{"formula": "Li3Zn4NbS8", "sg": "#81", "xc": "r²SCAN", "bulk modulus [GPa]": 48}
{"formula": "AgCu2O4 (100) surface", "sg": "#12", "case": "slab: large", "xc": "r²SCAN", "adsorption energy of F by r2SCAN [eV]": 2.52}
{"formula": "Cs2Sc4O7", "sg": "C2/m", "xc": "r2SCAN+rVV10", "bulk modulus [GPa]": 88}
{"formula": "Mg3Os2O8", "sg": "#12", "xc": "r²SCAN", "density [g/cm³]": 6.78, "energy above competing phases [meV/atom]": 30, "cohesive energy [eV/atom]": 5.37}
{"formula": "LiY2FeO6", "sg": "#14", "xc": "r2SCAN+rVV10", "density [g/cm³]": 5.36, "energy above competing phases [meV/atom]": -61, "cohesive energy [eV/atom]": 6.09}
{"formula": "CaSi2B2O8", "sg": "Pnma", "experiment": "volume = 10.45 Å³/atom (298 K, diffraction)", "xc": "r²SCAN", "volume [Å³ per atom]": 10.5}
{"formula": "SiB12C2", "sg": "#8", "xc": "the study of doping limits (r2SCAN, against HSE06's band edges)", "p-type doping limit above the valence-band top [eV]": -0.39, "n-type doping limit below the conduction-band bottom [eV]": 1.95}
{"formula": "Nb3Mo7", "sg": "#12", "case": "H interstitial defect", "xc": "r²SCAN", "binding energy of one added H atom [eV]": -0.11, "volume that one added H atom takes up [Å³]": 3.1, "change of the cell's net moment with one H atom added [μB]": 0.00}
{"formula": "La2Ga2Te", "sg": "#166", "xc": "r2SCAN+rVV10", "net magnetic moment [μB per atom]": 0.00}
{"formula": "Ho2AlGe2", "sg": "#71", "xc": "r²SCAN", "volume [Å³ per atom]": 20.9}
{"formula": "Cu4Si", "sg": "#87", "experiment": "Cu4Si (phase not stated): density = 7.53 g/cm³", "xc": "r²SCAN", "density [g/cm³]": 8.09, "energy above competing phases [meV/atom]": 32, "states at Fermi level [per eV per atom]": 0.25}
{"formula": "LaMn2AuTe2O12", "sg": "#15", "xc": "r2SCAN+U", "density [g/cm³]": 6.38, "energy above competing phases [meV/atom]": 23}
{"formula": "Re23OsAl24Si24", "sg": "#38", "case": "temperature: 1200", "xc": "PET-MAD, by classical dynamics at 300 K", "linear thermal expansion at 300 K in dynamics under a universal potential [10⁻⁶/K]": 8.6}
{"formula": "Cs2AgYCl6", "sg": "#225", "xc": "r²SCAN", "electronic permittivity by r2SCAN": 3.03}
{"formula": "RuSi", "sg": "Cmcm", "experiment": "RuSi (P213): band gap = 0.31 eV (activated resistivity)", "xc": "r²SCAN", "calculated band gap [eV]": 0.00}
{"formula": "dizirconium silicide (Zr2Si)", "sg": "#140", "case": "(001) face", "xc": "r²SCAN", "work function [eV]": 4.22}